Calculated properties

compound, space group, functional, remark, result, experimental value
LiMn2Al, No. 216, r2SCAN, -, "largest site-resolved magnetic moment 3.73 μ_B; μ0M 0.03 T; magnitude of the spin polarisation of the Fermi-level density of states 17 %; lowest energy among non-FM spin configurations, referenced to FM -399 meV per magnetic atom", -
Mn10Fe10B19, No. 1, r2SCAN, -, "largest site-resolved magnetic moment 2.29 μ_B; μ0M 1.46 T; magnitude of the spin polarisation of the Fermi-level density of states 9 %; lowest energy among non-FM spin configurations, referenced to FM 34 meV per magnetic atom", -
BeMnAlO4, P212121, r2SCAN+U, -, "largest site-resolved magnetic moment 3.31 μ_B; μ0M 0.00 T; lowest energy among non-FM spin configurations, referenced to FM -2 meV per magnetic atom", -
Fe3RhPd2, No. 25, r2SCAN, -, "largest site-resolved magnetic moment 3.56 μ_B; μ0M 1.57 T; magnitude of the spin polarisation of the Fermi-level density of states 57 %; lowest energy among non-FM spin configurations, referenced to FM 15 meV per magnetic atom", -
K2MnRuO4, No. 10, r2SCAN+U, the magnetic order is undecided, "largest site-resolved magnetic moment 4.11 μ_B; μ0M 0.00 T; lowest energy among non-FM spin configurations, referenced to FM -107 meV per magnetic atom", -
MgCo(TeO3)2, No. 26, r2SCAN+U, -, "largest site-resolved magnetic moment 2.60 μ_B; μ0M 0.00 T; lowest energy among non-FM spin configurations, referenced to FM -1 meV per magnetic atom", -
Na2Fe5O8, P2/m, r2SCAN, the magnetic order is undecided, "largest site-resolved magnetic moment 3.83 μ_B; μ0M 0.00 T; magnitude of the spin polarisation of the Fermi-level density of states 0.0 %; lowest energy among non-FM spin configurations, referenced to FM -50.6 meV per magnetic atom", -
half-Heusler GdPtSb, -, r2SCAN+rVV10, -, "largest site-resolved magnetic moment 7.04 μ_B; μ0M 0.00 T; lowest energy among non-FM spin configurations, referenced to FM -6 meV per magnetic atom", -
ScNi4Sb, No. 216, r2SCAN, -, "largest site-resolved magnetic moment 0.26 μ_B; μ0M 0.12 T; magnitude of the spin polarisation of the Fermi-level density of states 31 %; lowest energy among non-FM spin configurations, referenced to FM 1.8 meV per magnetic atom", -
LiNiF3, No. 148, r2SCAN+U, -, "largest site-resolved magnetic moment 1.75 μ_B; μ0M 0.00 T; lowest energy among non-FM spin configurations, referenced to FM -25 meV per magnetic atom", -
Li3Cr2O5, P-1, r2SCAN+U, -, "largest site-resolved magnetic moment 2.23 μ_B; μ0M 0.00 T; lowest energy among non-FM spin configurations, referenced to FM -11 meV per magnetic atom", -
CrO(SO4), No. 15, r2SCAN+U, the magnetic order is undecided, "largest site-resolved magnetic moment 1.81 μ_B; μ0M 0.00 T; magnitude of the spin polarisation of the Fermi-level density of states 0.0 %; lowest energy among non-FM spin configurations, referenced to FM -1.5 meV per magnetic atom", -
Fe2BP3O12, P63/m, r2SCAN+U, -, "largest site-resolved magnetic moment 4.02 μ_B; μ0M 0.00 T; lowest energy among non-FM spin configurations, referenced to FM -10 meV per magnetic atom", -
KLiMnO3, No. 12, r2SCAN+U, -, "largest site-resolved magnetic moment 2.55 μ_B; μ0M 0.00 T; lowest energy among non-FM spin configurations, referenced to FM -99 meV per magnetic atom", -
CdMn2O4, No. 141, r2SCAN+rVV10, -, "largest site-resolved magnetic moment 3.24 μ_B; μ0M 0.00 T; lowest energy among non-FM spin configurations, referenced to FM -63 meV per magnetic atom", -
NaCrP2S6, C2/c, r2SCAN+rVV10, -, "largest site-resolved magnetic moment 2.70 μ_B; μ0M 0.00 T; lowest energy among non-FM spin configurations, referenced to FM -33 meV per magnetic atom", -
Ba2NiSbO6, R-3m, r2SCAN+U, -, "largest site-resolved magnetic moment 1.73 μ_B; μ0M 0.00 T; lowest energy among non-FM spin configurations, referenced to FM -9 meV per magnetic atom", -
Cu13Ti5Te11Se5, No. 1, r2SCAN+rVV10, the magnetic order is undecided, "largest site-resolved magnetic moment 0.84 μ_B; μ0M 0.01 T; lowest energy among non-FM spin configurations, referenced to FM 0.0 meV per magnetic atom", -
MgRhF7, No. 74, r2SCAN, -, "largest site-resolved magnetic moment 0.96 μ_B; μ0M 0.00 T; lowest energy among non-FM spin configurations, referenced to FM -2 meV per magnetic atom", -
Li2Mn5F12, C2/m, PBE, -, "largest site-resolved magnetic moment 4.21 μ_B; μ0M 0.70 T; lowest energy among non-FM spin configurations, referenced to FM -28.2 meV per magnetic atom", -
Zr5AlSn2, I4/mcm, r2SCAN, the magnetic order is undecided, "largest site-resolved magnetic moment 0.06 μ_B; μ0M 0.03 T; magnitude of the spin polarisation of the Fermi-level density of states 26 %; lowest energy among non-FM spin configurations, referenced to FM 0.0 meV per magnetic atom", -
Fe2Se3, No. 12, PBE, -, largest site-resolved magnetic moment 2.28 μ_B; μ0M 0.00 T; magnitude of the spin polarisation of the Fermi-level density of states 0.0 %, -
V4FeP, I422, r2SCAN, -, "largest site-resolved magnetic moment 1.37 μ_B; μ0M 0.00 T; magnitude of the spin polarisation of the Fermi-level density of states 0.0 %; lowest energy among non-FM spin configurations, referenced to FM -23.3 meV per magnetic atom", -
TlCoF6, No. 87, r2SCAN+U, -, "largest site-resolved magnetic moment 3.12 μ_B; μ0M 0.00 T; lowest energy among non-FM spin configurations, referenced to FM -18 meV per magnetic atom", -
Mg3CoNi2, No. 227, r2SCAN, -, "largest site-resolved magnetic moment 1.93 μ_B; μ0M 0.00 T; magnitude of the spin polarisation of the Fermi-level density of states 0.0 %; lowest energy among non-FM spin configurations, referenced to FM -7 meV per magnetic atom", -
Cs2LiMoCl6, No. 164, r2SCAN+U+rVV10, -, "largest site-resolved magnetic moment 2.13 μ_B; μ0M 0.00 T; lowest energy among non-FM spin configurations, referenced to FM -2.5 meV per magnetic atom", -
Cs8Co2S5Br3, No. 8, r2SCAN, the magnetic order is undecided, "largest site-resolved magnetic moment 2.31 μ_B; μ0M 0.00 T; lowest energy among non-FM spin configurations, referenced to FM -92 meV per magnetic atom", -
Ti4VMn6Co, No. 166, r2SCAN, -, largest site-resolved magnetic moment 2.86 μ_B; μ0M 0.72 T; magnitude of the spin polarisation of the Fermi-level density of states 17 %, -
VZn, No. 123, r2SCAN, -, "largest site-resolved magnetic moment 2.04 μ_B; μ0M 0.00 T; magnitude of the spin polarisation of the Fermi-level density of states 0.0 %; lowest energy among non-FM spin configurations, referenced to FM -280 meV per magnetic atom", -
Sr3Fe2O5Cl2, No. 139, r2SCAN+U, -, "largest site-resolved magnetic moment 3.76 μ_B; μ0M 0.00 T; lowest energy among non-FM spin configurations, referenced to FM -299 meV per magnetic atom", "ordered moment = 4.4 μB (for Fe, neutron powder diffraction at low temperature)"
CsFe2Zn2As3, No. 99, PBE, -, "largest site-resolved magnetic moment 1.99 μ_B; μ0M 0.00 T; magnitude of the spin polarisation of the Fermi-level density of states 0.0 %; lowest energy among non-FM spin configurations, referenced to FM -91 meV per magnetic atom", -
CoCuGa3, No. 99, r2SCAN, -, "largest site-resolved magnetic moment 0.70 μ_B; μ0M 0.00 T; magnitude of the spin polarisation of the Fermi-level density of states 0.0 %; lowest energy among non-FM spin configurations, referenced to FM -2 meV per magnetic atom", -